First-principles data

| Compound | Space group | Case | Functional | Remark | Result | measured |
|---|---|---|---|---|---|---|
| Ba2S3 | I41md | - | HSEsol | - | theoretical band gap 2.53 eV | - |
| Ag<sub>2</sub>BaS<sub>4</sub>Sn | I222 | - | HSE06 with spin-orbit coupling where it matters, at 300 K | - | density-of-states mass of the holes in HSE06 0.47 mₑ | - |
| Na2PdSe2 | Cmc21 | - | DFT (r2SCAN) | - | bulk modulus 36 GPa | - |
| BiO<sub>3</sub>Sr | P2<sub>1</sub>/c | - | DFT (r2SCAN) | - | static dielectric constant 30.8 | - |
| Pt<sub>8</sub>Zr | I4/mmm | - | r2SCAN+rVV10 | - | formation energy -0.54 eV per atom | - |
| AgLa<sub>2</sub>Ni<sub>2</sub> | Cmmm | - | r2SCAN+rVV10 | - | shear modulus 19 GPa; Young's modulus 52 GPa | - |
| (102)-oriented Bi<sub>2</sub>SrZn surface | I4/mmm | - | r2SCAN+rVV10 | - | surface energy 0.60 J/m² | - |
| (110)-oriented C<sub>2</sub>NiU<sub>2</sub> surface | I4/mmm | - | DFT (r2SCAN) | on (110), next to Ni and U | energy of H2's fragments side by side in r2SCAN -0.97 eV | - |
| BiIn | P4/nmm | - | RPBE | on (001) | double layer's capacitance in RPBE 18.5 μF/cm²; potential of zero charge in RPBE -0.59 V | - |
| lithium niobate-type MgO<sub>3</sub>Ti | - | - | r2SCAN+rVV10 | - | formation energy -3.27 eV per atom | MgO3Ti (geikielite, rhombohedral, R-3): formation enthalpy -1573 kJ/mol (298 K) |
| Fe47AlGe16 | I4/mmm | - | DFT (r2SCAN) | - | shear modulus 72 GPa; Young's modulus 189 GPa | - |
| Bi3O2S3 | I4/mmm | neutral Bi vacancy | r2SCAN+rVV10 | - | change of the net moment by a vacancy 0.00 μB | - |
| O<sub>7</sub>Sr<sub>2</sub>Ta<sub>2</sub> | Cmcm | - | the study of doping limits (r2SCAN, against HSE06's band edges) | - | n-type doping limit below the conduction-band bottom -0.17 eV | - |
| CaPd2Ge2 | I4/mmm | (105) surface | DFT (r2SCAN) | - | surface energy 1.00 J/m² | - |
| BaO<sub>2</sub>Zn | P3<sub>1</sub>21 | - | DFT (r2SCAN) | - | magnetic moment 0.00 μB per atom | - |
| MoNi<sub>4</sub> | I4/m | - | DFT (r2SCAN) | - | theoretical band gap 0.00 eV | band gap 0 eV (metallic, no gap) |
| (10-10)-oriented MoN<sub>36</sub>W<sub>18</sub>Zn<sub>17</sub> surface | P-3m1 | - | DFT (r2SCAN) | perhaps lowered by a distortion | surface energy 2.16 J/m² | - |
| GeSiTe<sub>3</sub> | P-31m | V<sub>Te</sub><sup>×</sup> defect | r2SCAN+D4 | - | change of the net moment by a vacancy 0.00 μB | - |
| (012)-oriented B<sub>10</sub>Rh<sub>14</sub>Sr<sub>5</sub> surface | Fmmm | - | DFT (r2SCAN) | - | surface energy 1.68 J/m² | - |
| BiNaRb<sub>2</sub>Se<sub>4</sub> | I-42m | - | r2SCAN+rVV10 | - | bulk modulus 19 GPa | - |
| (210)-oriented double perovskite Ba<sub>2</sub>BiO<sub>6</sub>Y surface | - | - | r2SCAN+rVV10 | - | surface energy 1.43 J/m² | - |
| CuO<sub>3</sub>Ta | C2/m | - | hybrid DFT (HSE06) | - | magnetic moment 0.00 μB per atom | - |
| CuDyOSe | P4/nmm | - | hybrid DFT (HSE06) | - | formation energy -2.17 eV per atom | - |
| N<sub>5</sub>Ti<sub>8</sub> | C2/m | - | DFT (r2SCAN) | - | mean surface energy of the equilibrium shape 1.87 J/m²; share of the equilibrium shape on its main form of face 63 %; flatness of the equilibrium shape 1.022; elongation of the equilibrium shape 1.03; sphericity of the equilibrium shape 0.83; formation energy of a 5 nm particle -1.415 eV per atom | - |